DFT results

Q: What does r2SCAN give for Pd3PtTe8(10-10) surface (P-3m1, #164) (7.0-Å-thick slab)?
A: The WF is 4.8 eV.

Task: estimate the PET-OMat-S (machine-learned potential) result for Pt4RhCr (Cm, #8).
Answer: average volume per atom 15 Å³ per atom

Task: estimate the PBEsol result for Sn3ScMg2 (Cmmm, #65).
Answer: density of states within about 0.2 eV of the Fermi energy 0.458 states/eV per atom

Q: What does r2SCAN give for neutral antisite Mo on the Te sublattice (Mo_Te) (next to 3 Mo) in Mo3WS4Te4 (Pmm2, #25) (vs. pure elements, 24 atoms/cell) (remark: doubtful: it includes the strain energy of another functional's geometry)?
A: The formation energy is 4.3 eV.

Q: What does HSE06 give for a neutral Si vacancy (site 4 of 4) in CrSi4P4 (P1) (36-atom cell)?
A: The density of states within about 0.4 eV of the Fermi energy is 0.102 states/eV per atom, the spin polarization around the Fermi energy is -63.87 %, the total magnetization of the cell is 12 μB and the maximum spin magnetic moment on a single atom is 3.243 μB.

Task: estimate the LDA result for Al3Ga2Mg2(100) surface (C2/m, #12) (14.2-Å-thick slab).
Answer: WF 4.1 eV

Q: What does r2SCANh give for Mn-site Fe (Fe_Mn) in MnSr2S2F2 (P-4m2, #115) (substituted fraction x = 1/4)?
A: The computed electronic gap between occupied and empty levels is 2.039 eV, the total magnetization of the cell is 1 μB and the maximum spin magnetic moment on a single atom is 4.340 μB.

Q: What does r2SCAN give for the (110) surface of ZrRhCuIn (F-43m) (9.1 Å film)?
A: The density of states within about 0.2 eV of the Fermi energy is 0.650 states/eV per atom.

Q: What does BEEF-vdW give for InAu4Sr (F-43m, #216)?
A: The formation energy from the elements is -0.4 eV atom⁻¹.

Task: estimate the PBEsol result for CrNa2KO4(100) surface (I-42m, #121) (5.7-Å-thick slab).
Answer: density of states within about 0.2 eV of the Fermi energy 0.594 states/eV per atom, spin polarization around the Fermi energy 100 % and maximum spin magnetic moment on a single atom 0.749 μB

Task: estimate the HSE06 result for Zn2Ti3N (P4_132, #213) (remark: doubtful: it includes the strain energy of another functional's geometry).
Answer: formation energy from the elements -0.7 eV atom⁻¹

Q: What does vdW-DF give for Cu-site Sn (Sn_Cu) in CuO (P4_2/mmc, #131) (substituted fraction x = 1/16) (remark: doubtful: it includes the strain energy of another functional's geometry)?
A: The substitution energy E_sub is -0.3 eV.

Q: What does LDA give for Se-site Bi (Bi_Se) (site 2 of 3) in Ba2Se3S (P1, #1) (substituted fraction x = 1/18) (remark: doubtful: it includes the strain energy of another functional's geometry)?
A: The substitution energy E_sub is 1.2 eV.

Q: What does r2SCAN+SOC give for RhTaP(010) surface (Pnma, #62) (7.5-Å-thick slab)?
A: The density of states within about 0.2 eV of the Fermi energy is 0.632 states/eV per atom.

Q: What does r2SCAN give for ZnPd4Ca2Sb3 (P-4m2, #115)?
A: The lattice parameter along the a axis is 4.492 Å and the unit-cell parameter c is 10.64 Å.

Q: What does HSE06 give for Zr-site Au (Au_Zr) in orthorhombic ZrCaO3 (Pnma, #62) (substituted fraction x = 1/8)?
A: The computed widest gap in the density of states around EF is 1.465 eV, the computed electronic gap between occupied and empty levels is 1.253 eV, the total magnetization of the cell is 1 μB and the maximum spin magnetic moment on a single atom is 0.405 μB.

Q: What does PBEsol give for Au substituting for Mn in τ-MnAl (P4/mmm) (1 in 16)?
A: The density of states within about 0.4 eV of the Fermi energy is 0.591 states/eV per atom, the spin polarization around the Fermi energy is -41.50 % and the maximum spin magnetic moment on a single atom is 2.305 μB.

Q: What does r2SCAN give for the (110) surface of cubic Cs2NaAlF6 (Fm-3m) (6.1 Å film)?
A: The EA is 1.2 eV.

Task: estimate the HSE06 result for a neutral Li interstitial defect (Li_i) in AgCsPSe3 (P2_1/c, #14) (vs. pure elements, 24 atoms/cell) (remark: doubtful: it includes the strain energy of another functional's geometry).
Answer: formation energy 0.1 eV

Q: What does SG4 give for In-site Zn (Zn_In) (site 5 of 5) in Al2In5N3As4 (R3m, #160) (substituted fraction x = 1/15) (remark: doubtful: it includes the strain energy of another functional's geometry)?
A: The substitution energy E_sub is -0.4 eV.

Q: What does SCAN+rVV10 give for a neutral H interstitial defect (H_i) in ScMg15 (P-6m2, #187) (48 atoms per supercell)?
A: The density of states within about 0.4 eV of the Fermi energy is 0.460 states/eV per atom.

Experiment gives undoped TaYO4 (C2/c) a band gap of 5.0 eV (transmittance).
Task: estimate the DD-PBE0 result for O-site As (As_O) (3-fold site) in fergusonite TaYO4 (C2/c, #15) (substituted fraction x = 1/16).
Answer: computed widest gap in the density of states around EF 2.107 eV, computed electronic gap between occupied and empty levels 2.107 eV and total magnetization of the cell 1 μB

Q: What does PBEsol give for a film with its surfaces parallel to the (110) planes of ScRbCs2F6 (thickness ≈ 13 Å, indices referred to the ordered cell)?
A: The lattice parameter along the a axis is 6.596 Å, the b is 9.328 Å, the average nearest-neighbor distance is 2.267 Å and the thickness t measured between outermost atomic centres is 12.07 Å.

Task: estimate the PBEsol result for Hg-site Au (Au_Hg) (next to 4 Te) in Hg5SeTe4 (I-4, #82) (substituted fraction x = 1/15).
Answer: substitution energy E_sub 0.6 eV